First-principles data

Crystal; Symmetry; Case; Method; Remark; Result; observed
ordered Mg0.5Zn0.5Sc2Se4; F-43m; ε_biax = -3% in the (001) plane; PBEsol; -; "hole conductivity effective mass (directional harmonic mean) 0.323 m0; elastic strain energy 9.899 meV/atom; average in-plane normal stress (+ tensile, − compressive) -2.237 GPa"; -
SnPt2S6; P-3m1; +1% biaxial strain in the (0001) plane; PBE+D3(BJ); -; "elastic strain energy 2.316 meV/atom; average in-plane normal stress (+ tensile, − compressive) 1.957 GPa"; -
LuScLa2O6; Pm; [001] axis strained uniaxially by +0.5%; CHGNet 0.3.0 (machine-learned potential); -; "elastic strain energy 0.111 meV/atom; uniaxial normal stress (compression negative) 0.495 GPa"; -
NbTaS5; Cm; -; MACE-MPA-0 (machine-learned potential); -; V/N 26.8 Å³/atom; -
MoB2; P63/mmc; -; PBEsol; -; formation enthalpy -0.48 eV per atom; MoB2 (hexagonal, P6/mmm): formation enthalpy = -96.3 kJ/mol (298 K)
ordered MoReS2.5Se1.5; Cm; -; PBE+D3(BJ); -; density of states within about 0.4 eV of the Fermi energy 0.426 states/eV per atom; -
ScCuOS; Pmm2; -; PBE; -; formation enthalpy -1.66 eV per atom; -
antifluorite Li2Se; -; -; PBE; -; calculated smallest direct gap 3.389 eV; -
VIrO3; R3c; -; SevenNet-0 (machine-learned potential); not the ground state; "modulus of rigidity (Hill average) 44.65 GPa; VRH-averaged elastic modulus E 125.2 GPa; second-order elastic constant C11 267.2 GPa; second-order elastic constant C12 193.2 GPa; second-order elastic constant C13 186.2 GPa; second-order elastic constant C33 247.4 GPa"; -
Hg2Ge2N3Cl3; R3; -; PBEsol; -; V/N 17.0 Å³/atom; -
Pb2ZrTiO6; P4/mmm; at 9 GPa; PBE; -; "lattice constant a 4.032 Å; c 7.983 Å; theoretical density 8.309 g/cm³; nearest-neighbor distance averaged over all atoms 2.131 Å"; -
Ta3NbO10; Cm; -; RPBE; doubtful; CBM effective mass 0.42 m0; -
NaCl-type YSb; -; -; PBEsol; -; "density of states within about 0.2 eV of the Fermi energy 0.149 states/eV per atom; modulus of rigidity (Hill average) 36.67 GPa; VRH-averaged elastic modulus E 92.69 GPa; second-order elastic constant C11 162.2 GPa; second-order elastic constant C12 17.01 GPa; second-order elastic constant C44 22.34 GPa"; -
ordered Ge0.2Si0.8C; P3m1; -; PET-OMAD-S (machine-learned potential); -; lowest optical phonon frequency at Γ (imaginary shown as negative) 128.6 cm⁻¹; -
ordered Ta0.5Nb0.5Ru; P4/mmm; (001)-plane biaxial strain: +2.25%, cell clamped out of plane; PBEsol; -; "nearest-neighbor distance averaged over all atoms 2.732 Å; smallest first-neighbour distance of tantalum 2.693 Å; longest Ta–X distance (X = first-shell neighbor) 2.693 Å"; -
ordered Si0.5Sn0.5; Pmma; [010] axis strained uniaxially by -3%; WC; doubtful: the k-mesh, or the interpolation on it, may be too coarse; lowest optical phonon frequency at Γ (imaginary shown as negative) -36.25 cm⁻¹; -
B2 RuTi; Pm-3m; -; AM05; -; "density of states within about 0.2 eV of the Fermi energy 0.262 states/eV per atom; Fermi velocity averaged over the Fermi surface 6.933 10⁵ m/s"; -
ordered Ba0.5Sr0.5TiO3; Pm; [010] axis strained uniaxially by +0.75%; PBEsol; -; "b lattice parameter 7.922 Å; theoretical density 5.615 g/cm³"; -
CdCl2-type NiCl2; R-3m; -; vdW-DF-C09; -; V/N 18.3 Å³/atom; volume = 20.31 Å³/atom (diffraction)
SiGe; P-6m2; +1.6% biaxial strain in the (10-10) plane; PBE; -; lowest optical phonon frequency at Γ (imaginary shown as negative) 53.74 cm⁻¹; -
ordered Ge0.25Si0.75; C2; (001)-plane biaxial strain: -4.5%, cell clamped out of plane; Tersoff (force field); without LO-TO splitting; highest Γ-point phonon frequency 636 cm⁻¹; Ge0.25Si0.75 (diamond-type random alloy, Fd-3m): highest zone-centre phonon = 502 cm⁻¹ (film, 300 K, Raman scattering)
MoTa2GeSi5; Cm; -; PET-OMat-S (machine-learned potential); without LO-TO splitting; highest Γ-point phonon frequency 370 cm⁻¹; -
goethite (HFeO2); Pnma; ε_biax = +3% in the (010) plane; SevenNet-0 (machine-learned potential); -; "elastic strain energy 10.34 meV/atom; average in-plane normal stress (+ tensile, − compressive) 5.806 GPa"; -
rutile SnO2; -; [001] axis strained uniaxially by -3%; HSE06@PBE; -; calculated band gap Eg 2.93 eV; unstrained SnO2 (P42/mnm): band gap = 3.6 eV (300 K, optical)